## Mn2CeBaO6 (P4/mmm)
DFT (PBEsol) results
mean atomic volume: 11.5 Å^3/atom

## C8H8BrNO2 (P2_1)
r2SCAN+D3(BJ) results
mean atomic volume: 10.3 Å^3/atom
expt.: volume 10.97 Å³/atom (296 K, diffraction)

## AgCu4NiSn2 (Pm)
r2SCAN meta-GGA results
mean atomic volume: 14.6 Å^3/atom

## Al4Ag2Ti (R-3m)
r2SCAN meta-GGA results
mean atomic volume: 17.0 Å^3/atom

## MgZnSe2 (Pmc2_1)
DFT (PBEsol) results
mean atomic volume: 24.3 Å^3/atom

## Sr2AuZn (P21/m)
PET-OMat-S (machine-learned potential) results
mean atomic volume: 31.1 Å^3/atom

## α-NiMoO4 (C2/m), +1.6% biaxial strain in the (100) plane
r2SCAN+rVV10 results
mean atomic volume: 12.2 Å^3/atom

## Ba3ZrSn2O9 (P4/mmm), at 3 GPa
r2SCAN meta-GGA results
mean atomic volume: 14.1 Å^3/atom